Computed values

Experimentally, Ti2AlN (P63/mmc) has a bulk modulus of 169 GPa (powder, synchrotron X-ray diffraction in a diamond anvil cell to about 50 GPa). According to r²SCAN+D4, Ti2AlN (space group P63/mmc) has a bulk modulus B of 171 GPa.

In experiments on CeS (Fm-3m), the bulk modulus is 82 GPa (powder, isothermal, static compression). At the SCAN level, cerium monosulfide (space group No. 225) shows a bulk modulus B of 74 GPa.

Measurements on LiLuF4 (I41/a) find a bulk modulus of 85 GPa (tetragonal I4_1/a, Birch-Murnaghan fit to experimental P-V data). At the HSE06 level, lithium lutetium fluoride (space group No. 88) shows a bulk modulus B of 88 GPa.

In experiments on InVO4 (Cmcm), the bulk modulus is 69 GPa (CrVO4-type). At the r²SCAN, Reuss's bound, as under hydrostatic pressure level, InVO4 (space group Cmcm) shows a bulk modulus B of 81 GPa.